BaZnGe in P63/mmc | DFT (r2SCAN) | average volume per atom 28 Å³/atom; vs observed: volume 27.68 Å³/atom (diffraction)
AgSbTe in C2/m | DFT (r2SCAN) | average volume per atom 29 Å³/atom
ordered Sr$_{1.5}$Ca$_{0.5}$CuSb in P-4m2 | hybrid DFT (HSE06) | average volume per atom 29 Å³/atom
Cd2Zn3Se5 in I-4m2 | Stillinger-Weber (force field) | average volume per atom 25 Å³/atom
ScNi$_2$Ge$_3$ in I4/mmm | DFT (r2SCAN) | average volume per atom 15 Å³/atom
GaAl4As3Sb2 in I-4m2 | hybrid DFT (HSE06) | average volume per atom 25 Å³/atom
ordered Ga$_{0.6}$Al$_{0.4}$Sb in C2 | PET-MAD-S 1.6+D3(BJ) (machine-learned potential) | average volume per atom 29 Å³/atom
Ti2RuB2 in P4/mbm | DFT (r2SCAN) | average volume per atom 11 Å³/atom
MgMnZn$_6$ in Amm2 | PET-OMat-S (machine-learned potential) (remark: doubtful: it relaxed to a cell whose proportions differ from the given one's by over 8%) | average volume per atom 15 Å³/atom
VCo$_2$NiSi$_5$ in Imm2 | DFT-PBEsol | average volume per atom 13 Å³/atom
ordered Mg$_{0.4}$Cd$_{0.6}$S$_{0.6}$Se$_{0.4}$ in R3m | DFT-PBEsol | average volume per atom 25 Å³/atom
ordered Zn$_{0.75}$Cd$_{0.25}$O$_2$ in R-3 | DFT-PBEsol | average volume per atom 10 Å³/atom
ordered Hf$_{2.5}$Ti$_{0.5}$Co$_2$Li$_3$ in Amm2 | DFT (r2SCAN) | average volume per atom 16 Å³/atom
NdRuAsO in P4/nmm | PET-OMat-S (machine-learned potential) | average volume per atom 18 Å³/atom
KTaN$_2$ in I-42d | DFT (r2SCAN) | average volume per atom 18 Å³/atom
Rb$_4$Mg$_4$Bi$_3$As in I4mm | hybrid DFT (HSE06) | average volume per atom 34 Å³/atom
Ru$_5$AuGa$_6$ in Immm | DFT (r2SCAN) | average volume per atom 14 Å³/atom
Ta$_6$W$_5$Co in Immm | PET-OMat-S (machine-learned potential) | average volume per atom 17 Å³/atom
Na$_3$VTe$_4$ in R3m | r2SCAN+D3(BJ)-ATM | average volume per atom 30 Å³/atom
Co3AgCu2 in P3m1 | EAM (force field) | average volume per atom 13 Å³/atom
Na$_2$TcI$_6$ in R-3 | vdW-DF3-opt1 | average volume per atom 33 Å³/atom
Rh$_4$InSe$_8$ in F-43m | DFT (r2SCAN) | average volume per atom 23 Å³/atom
K2Na2OBr2 in I4/mmm | WC | average volume per atom 28 Å³/atom
TlCdInBr$_6$ in P312 | PET-OMAD-S (machine-learned potential) | average volume per atom 34 Å³/atom